rhombohedral BiMg2N in R-3m; r2SCAN+rVV10; K_0: 78 GPa
SrCa4O5 in C2/m; HSE06; calculated E_gap: 5.16 eV
monoclinic Sn2Zn2Sb3P in C2; HSE06; valence-band N_v*K* at the HSE06 level: 1.1; hole mass m_h along the lowest-mass direction with the HSE06 hybrid functional: 0.10 m0; m_h* in the heaviest direction (HSE06): 0.72 m0; HSE06 minimum direct VB1–VB2 splitting near the VBM: 0.08 eV; assured N_v*K* for holes (HSE06): 1.1; assured DOS mass m_d* for holes from HSE06: 0.22 m0
cubic V2Y2O7 in Fd-3m, (211) facet; r2SCAN+U; E_ad of H2O on a metal(loid) cation: -1.30 eV; E_ad of CO on a metal(loid) cation: -0.44 eV; adsorption energy difference (CO minus H2O) at a metal or metalloid cation site: 0.86 eV
monoclinic In3PdMg in P21/c, (001) facet; r2SCAN+rVV10; γ_surf: 0.80 J/m^2
tetragonal Pt4Rh5 in I4/mmm; r2SCAN; net spin moment: 0.00 μB per atom
Hf2Ge in Pnma; r2SCAN; average volume per atom: 19.6 Å^3/atom
orthorhombic Sn4Ca23NaO32 in Cmmm; r2SCANh; enthalpy of formation: -2.89 eV/atom
orthorhombic InCo2Lu6 in Immm; r2SCAN; net spin moment: 0.05 μB per atom
hexagonal BeBaSiO4 in P63, (10-10) facet; r2SCAN; VBM depth below vacuum: 4.78 eV
scheelite-type calcium molybdate; r2SCAN; average volume per atom: 12.9 Å^3/atom [experiment: volume 12.99 Å³/atom (298 K, diffraction)]
cubic Al20Cr2Ce in Fd-3m; r2SCAN; ρ: 3.50 g/cc; energy relative to the most stable decomposition products: -15 meV atom⁻¹; atomisation energy per atom: 3.76 eV/atom; total density of states (TDOS) at E_F: 0.46 per eV per atom